Benchmark for C18H10Cl8CuF4N2S2 (P-1)

Volume
- calculated, r2SCAN+rVV10: 13.88 Å³/atom
- expt.: 14.81 Å³/atom (293 K, diffraction)